Calculated properties

[HSE06 hybrid DFT] Cl1 K1 O4 (space group F-43m, #216): calculated lowest direct band-gap energy E_dir = 6.874 eV [experiment: Cl1 K1 O4 (Pnma): band gap 6.0 eV (approximate value)]
[DFT (PBEsol)] antifluorite Rb2S: mean atomic volume = 37.8 Å3/atom [experiment: volume 37.31 Å³/atom (diffraction)]
[PBE+D3] ordered Mg0.75Zn0.25O (space group P4/mmm, #123): total energy with respect to the Pmmm structure = 1.20 meV per atom
[AM05] Ba2 La1 Nb1 O6 (space group C2/m, #12): calculated band gap E_g = 3.05 eV
[DFT (PBEsol)] ordered Hf0.5Zr0.5N (space group P4/mmm, #123): B_0 = 281 GPa
[r2SCANh] Hg1 O14 P4 V2 (space group P-1, #2), biaxially strained by -3% in the (010) plane: net magnetic moment μ = 0.19 μB/atom
[Stillinger-Weber (force field)] ordered CdS0.25Se0.5Te0.25 (space group P3m1, #156), biaxially strained by -2% in the (0001) plane (remark: without LO-TO splitting): highest optical phonon frequency at Γ = 361 cm⁻¹
[DFT (PBEsol)] Li1 Nb1 O3 (space group C2/m, #12) (remark: doubtful): conduction-band effective mass = 1.38 mₑ